When Li₂LaGaO₄ (I-42m) is calculated with r²SCAN0, the calculated direct gap Eg^dir is 7.27 eV, the density is 5.23 g cm⁻³ and the ΔE vs. competing phases is 8 meV per atom.

We ran HSE06 on BPH (P-3m1) and found that its calculated direct gap Eg^dir is 4.92 eV.

When SiN (Cmc2₁) is calculated with r2SCAN, the calculated direct gap Eg^dir is 2.66 eV.

We ran HSE06 on KNbSe2 (P63/mmc) and found that its calculated direct gap Eg^dir is 1.43 eV and its calculated band gap in the presence of spin-orbit coupling is 1.22 eV.

We ran HSE06 on Cu₂SiTe₃ (Imm2) and found that its calculated direct gap Eg^dir is 0.21 eV, its calculated band gap in the presence of spin-orbit coupling is 0.00 eV, its density is 5.67 g cm⁻³ and its ΔE vs. competing phases is 8 meV per atom. Experimentally, Cu2SiTe3 (cubic or tetragonal) has a density of 5.47 g/cm³ (300 K).

When Ca3SnO (R-3m) is calculated with HSE06, the calculated direct gap Eg^dir is 1.02 eV, the calculated band gap in the presence of spin-orbit coupling is 0.95 eV, the density is 3.68 g cm⁻³ and the ΔE vs. competing phases is 13 meV per atom.

When LaMg₂PN₄ (I-42m) is calculated with HSE06, the calculated direct gap Eg^dir is 3.91 eV, the calculated band gap in the presence of spin-orbit coupling is 3.77 eV, the density is 4.69 g cm⁻³ and the ΔE vs. competing phases is 21 meV per atom.

We ran HSE06 on YZrNbO₆ (Pban) and found that its calculated direct gap Eg^dir is 5.44 eV and its calculated band gap in the presence of spin-orbit coupling is 5.28 eV.

We ran r2SCAN on SrZrN₂ (P6₃/mmc) and found that its calculated direct gap Eg^dir is 1.26 eV.

We ran HSE06 on Ag2BeSiSe2S2 (Pc) and found that its calculated direct gap Eg^dir is 2.97 eV.

We ran r²SCANh on Sc₄TeS₅ (C2) and found that its calculated direct gap Eg^dir is 2.12 eV, its density is 3.44 g cm⁻³ and its ΔE vs. competing phases is 80 meV per atom.

When Ca3Ti2O7 (Cmc21) is calculated with HSE06, the calculated direct gap Eg^dir is 4.11 eV. Experimentally, it has a band gap of 3.94 eV (single crystal, 300 K, optical absorption).

We ran HSE06 on Cs₄Mg₃Cd₃Te₈ (I222) and found that its calculated direct gap Eg^dir is 2.92 eV and its calculated band gap in the presence of spin-orbit coupling is 2.66 eV.

We ran HSE06 on Zn3BeS4 (Pmn21) and found that its calculated direct gap Eg^dir is 4.09 eV.

We ran HSE06 on K₂MgSnSe₄ (I-42m) and found that its calculated direct gap Eg^dir is 2.99 eV.

When ScMoO₃ (R-3) is calculated with r²SCAN+U, the calculated direct gap Eg^dir is 3.51 eV.